{"formula": "rock-salt CaO", "sg": "Fm-3m, #225", "xc": "HSEsol", "computed largest energy gap near the Fermi level [eV]": 5.209, "computed ε(lowest unoccupied) − ε(highest occupied) [eV]": 5.209, "measured": "band gap = 7.0 eV"}
{"formula": "Cr2Ba3S6", "sg": "R-3c, #167", "xc": "r2SCANh", "remark": "not the ground state", "computed largest energy gap near the Fermi level [eV]": 1.830, "computed ε(lowest unoccupied) − ε(highest occupied) [eV]": 1.830, "largest atomic spin magnetic moment [μB]": 3.143}
{"formula": "TlLi2AsS4", "sg": "I-42m, #121", "case": "Pb(Li) center, 1 out of 8", "xc": "r2SCAN meta-GGA", "computed largest energy gap near the Fermi level [eV]": 1.532, "computed ε(lowest unoccupied) − ε(highest occupied) [eV]": 0.000}
{"formula": "SiO2", "sg": "P1, #1", "case": "Va(Si)^{×} center (site 3 of 3), 48-atom host supercell", "xc": "BEEF-vdW", "computed largest energy gap near the Fermi level [eV]": 4.173, "computed ε(lowest unoccupied) − ε(highest occupied) [eV]": 4.173, "measured": "undoped SiO2 (amorphous): band gap = 8.9 eV (approximate)"}
{"formula": "zinc-blende AlP", "case": "W(Al) center, 1 out of 27", "xc": "DD-r2SCANH", "remark": "doubtful", "computed largest energy gap near the Fermi level [eV]": 1.162, "computed ε(lowest unoccupied) − ε(highest occupied) [eV]": 1.162, "total magnetic moment per cell [μB]": 1, "largest atomic spin magnetic moment [μB]": 0.690, "measured": "undoped AlP (F-43m): band gap = 2.5 eV"}
{"formula": "LaCsSTe", "sg": "R3m, #160", "case": "Va(Te)^{×} center, 28-atom host supercell", "xc": "DSH", "remark": "doubtful: a hybrid seldom loses a moment, so this one has probably kept a false state from its start", "computed largest energy gap near the Fermi level [eV]": 2.573, "total magnetic moment per cell [μB]": 0.000, "largest atomic spin magnetic moment [μB]": 0.001}
{"formula": "YGaO3", "sg": "C2/c", "case": "neutral O vacancy (site 1 of 3), 40-atom cell", "xc": "HSE06 hybrid DFT", "computed largest energy gap near the Fermi level [eV]": 3.619, "computed ε(lowest unoccupied) − ε(highest occupied) [eV]": 3.619}
{"formula": "HfTi3O8", "sg": "Cm", "case": "Sb substituting for Ti (site 2 of 3), 1 in 9", "xc": "HISS", "computed largest energy gap near the Fermi level [eV]": 4.389, "computed ε(lowest unoccupied) − ε(highest occupied) [eV]": 0.028, "total magnetic moment per cell [μB]": 1, "largest atomic spin magnetic moment [μB]": 0.169}
{"formula": "W2InLiO8", "sg": "C2/c, #15", "case": "Va(W)^{×} center, 48-atom host supercell", "xc": "HSE06 hybrid DFT", "computed largest energy gap near the Fermi level [eV]": 3.637, "computed ε(lowest unoccupied) − ε(highest occupied) [eV]": 3.637}
{"formula": "ordered W0.25Mo0.75S1.75Te0.25", "sg": "Pm, #6", "case": "Te(i)^{×} center, 24-atom host supercell", "xc": "GFN1-xTB (tight binding)", "remark": "doubtful: the cells may differ in a second way, such as a distortion that only some of them made, so their differences needn't come from the stated change", "computed largest energy gap near the Fermi level [eV]": 0.705, "computed ε(lowest unoccupied) − ε(highest occupied) [eV]": 0.705}
{"formula": "hexagonal TiBaO3", "sg": "P6_3/mmc, #194", "case": "Bi(Ti) center (site 1 of 2), 1 out of 6", "xc": "LAK", "computed largest energy gap near the Fermi level [eV]": 0.845, "computed ε(lowest unoccupied) − ε(highest occupied) [eV]": 0.283, "measured": "undoped TiBaO3 (perovskite, P4mm): band gap = 3.3 eV (approximate)"}
{"formula": "Mg3Zn5S7Se", "sg": "P3m1", "xc": "TPSS", "computed largest energy gap near the Fermi level [eV]": 1.976, "computed ε(lowest unoccupied) − ε(highest occupied) [eV]": 1.976}
{"formula": "Zn4Cd3S7", "sg": "Cm, #8", "case": "S(i)^{×} center, 28-atom host supercell", "xc": "HSE12s", "computed largest energy gap near the Fermi level [eV]": 2.624, "computed ε(lowest unoccupied) − ε(highest occupied) [eV]": 2.624}
{"formula": "thortveitite-type In2Ge2O7", "sg": "C2/m, #12", "case": "Ni(In) center, 1 out of 6", "xc": "HSE06 hybrid DFT", "computed largest energy gap near the Fermi level [eV]": 1.726, "computed ε(lowest unoccupied) − ε(highest occupied) [eV]": 1.478, "total magnetic moment per cell [μB]": 1, "largest atomic spin magnetic moment [μB]": 1.075, "measured": "undoped In2Ge2O7 (C2/m): band gap = 4.43 eV"}
{"formula": "scheelite-type MoCaO4", "sg": "I4_1/a, #88", "case": "Ga(Ca) center, 1 out of 4", "xc": "HSE06 hybrid DFT", "computed largest energy gap near the Fermi level [eV]": 2.794, "computed ε(lowest unoccupied) − ε(highest occupied) [eV]": 1.049, "total magnetic moment per cell [μB]": 1, "largest atomic spin magnetic moment [μB]": 0.430, "measured": "undoped MoCaO4 (I41/a): band gap = 4.76 eV (single crystal, optical absorption edge)"}
{"formula": "Fr2PdSe2", "sg": "Immm", "case": "Cl substituting for Se, 1 in 14", "xc": "r2SCAN meta-GGA", "computed largest energy gap near the Fermi level [eV]": 0.416, "computed ε(lowest unoccupied) − ε(highest occupied) [eV]": 0.416}
{"formula": "CuCoCa2N2", "sg": "Pmmm, #47", "case": "Ni(Co) center, 1 out of 4", "xc": "HSE06 hybrid DFT", "computed largest energy gap near the Fermi level [eV]": 0.403, "computed ε(lowest unoccupied) − ε(highest occupied) [eV]": 0.000, "total magnetic moment per cell [μB]": 1, "largest atomic spin magnetic moment [μB]": 1.730}
{"formula": "2H-MoS2", "sg": "P63/mmc", "case": "Zn substituting for Mo, 1 in 18", "xc": "B3LYP", "remark": "doubtful: the moment doesn't fit the electron count, so bands are partly filled on this k-mesh", "computed largest energy gap near the Fermi level [eV]": 0.406, "computed ε(lowest unoccupied) − ε(highest occupied) [eV]": 0.000, "total magnetic moment per cell [μB]": 1, "largest atomic spin magnetic moment [μB]": 0.130}
{"formula": "ilmenite NbLiO3", "case": "Ba(Nb) center, 1 out of 8", "xc": "DSH", "remark": "doubtful", "computed largest energy gap near the Fermi level [eV]": 4.206, "measured": "undoped NbLiO3 (R3c): optical gap = 3.81 eV (optical absorption)"}
{"formula": "ordered Hf0.8Ti0.2S2", "sg": "P-3m1, #164", "case": "S(i)^{×} center, 45-atom host supercell", "xc": "B3LYP", "computed largest energy gap near the Fermi level [eV]": 1.210, "computed ε(lowest unoccupied) − ε(highest occupied) [eV]": 1.210}
{"formula": "AlLaSe3", "sg": "C2/m, #12", "case": "I(Se) center (next to 2 Al), 1 out of 18", "xc": "HSE06 hybrid DFT", "computed largest energy gap near the Fermi level [eV]": 1.843, "computed ε(lowest unoccupied) − ε(highest occupied) [eV]": 0.000}
{"formula": "KFeO2", "sg": "I-42d", "case": "Ag substituting for K, 1 in 8", "xc": "DFT (PBEsol)", "computed largest energy gap near the Fermi level [eV]": 1.162, "computed ε(lowest unoccupied) − ε(highest occupied) [eV]": 1.162}
{"formula": "MnZn3Te4", "sg": "P-42m", "case": "Bi substituting for Te, 1 in 16", "xc": "r2SCAN meta-GGA", "computed largest energy gap near the Fermi level [eV]": 0.922, "computed ε(lowest unoccupied) − ε(highest occupied) [eV]": 0.000}
{"formula": "Hf3ZrO8", "sg": "I-42m", "case": "Nb substituting for Hf (site 2 of 2), 1 in 12", "xc": "DFT (PBEsol)", "computed largest energy gap near the Fermi level [eV]": 3.451, "computed ε(lowest unoccupied) − ε(highest occupied) [eV]": 0.000}
{"formula": "CsC2N2I3", "sg": "Pmmn, #59", "case": "O(N) center, 1 out of 8", "xc": "r2SCAN+D4", "computed largest energy gap near the Fermi level [eV]": 1.861, "computed ε(lowest unoccupied) − ε(highest occupied) [eV]": 0.962}
{"formula": "TiS2", "sg": "I4/m", "xc": "DD-PBE0", "computed largest energy gap near the Fermi level [eV]": 0.677, "computed ε(lowest unoccupied) − ε(highest occupied) [eV]": 0.677, "measured": "TiS2 (C6 (CdI2 type), P-3m1): optical gap = 0.7 eV (298 K, near-stoichiometric, slightly Ti-rich)"}
{"formula": "TiSnO3", "sg": "Pm, #6", "case": "Ag(Sn) center, 1 out of 6", "xc": "r2SCAN meta-GGA", "computed largest energy gap near the Fermi level [eV]": 0.966, "computed ε(lowest unoccupied) − ε(highest occupied) [eV]": 0.000, "measured": "undoped TiSnO3 (R-3): band gap = 1.82 eV (powder, diffuse reflectance)"}
{"formula": "SnAuScS2Se", "sg": "Cmcm, #63", "case": "Ag(Au) center, 1 out of 6", "xc": "revM06", "remark": "doubtful: the cells may differ in a second way, such as a distortion that only some of them made, so their differences needn't come from the stated change", "computed largest energy gap near the Fermi level [eV]": 2.812, "computed ε(lowest unoccupied) − ε(highest occupied) [eV]": 2.812}
{"formula": "MgBaGe", "sg": "P2_13, #198", "case": "Mg(i)^{×} center, 24-atom host supercell", "xc": "HSE06 hybrid DFT", "computed largest energy gap near the Fermi level [eV]": 0.356, "computed ε(lowest unoccupied) − ε(highest occupied) [eV]": 0.000}
{"formula": "PdSnS4", "sg": "C2/m", "case": "neutral S interstitial, 36-atom cell", "xc": "DFT-LDA", "computed largest energy gap near the Fermi level [eV]": 0.260, "computed ε(lowest unoccupied) − ε(highest occupied) [eV]": 0.260}
{"formula": "Al3Ga4As7", "sg": "C2, #5", "case": "Va(As)^{×} center (site 4 of 4), 56-atom host supercell", "xc": "r2SCAN+rVV10", "computed largest energy gap near the Fermi level [eV]": 0.733, "computed ε(lowest unoccupied) − ε(highest occupied) [eV]": 0.000}
{"formula": "ordered Cd0.25Zn0.75Se0.25Te0.75", "sg": "R3m, #160", "xc": "r2SCAN meta-GGA", "computed largest energy gap near the Fermi level [eV]": 1.363, "computed ε(lowest unoccupied) − ε(highest occupied) [eV]": 1.363}